At the DFT-PBEsol level, VTi2Si3C6 in P3m1, no. 156 (uniaxial strain ε = +1% along [11-20]) shows a volume of 11.4 Å³ per atom.
At the PET-MAD-S 1.6 (machine-learned potential) level, Ca2Sr2SiGe in P-4m2, no. 115 shows a volume of 33.9 Å³ per atom.
According to r2SCAN+rVV10, TiNbMoCo in Imm2, no. 44 has a volume of 14.9 Å³ per atom.
According to vdW-DF2, VRe8 in I4/mmm has a volume of 15.7 Å³ per atom.
According to DFT-PBEsol, NiZnC4N4 in P42/mcm, no. 132 (under an applied pressure of 3 GPa) has a volume of 16.1 Å³ per atom.
At the DFT-r2SCAN level, Cs3TaSe3Te in Cmc21, no. 36 shows a volume of 43.3 Å³ per atom.
According to MS-PBEl, Ti4RuAu in P4/mmm, no. 123 (uniaxial strain ε = +2.4% along [001]) has a volume of 16.3 Å³ per atom.
At the rigid-ion Morse (force field) level, monoclinic CaGe2O5 ((100) in-plane biaxial strain of -2.4%) shows a volume of 11.4 Å³ per atom. As measured, unstrained CaGe2O5 (P1) has a volume of 11.28 Å³/atom (diffraction).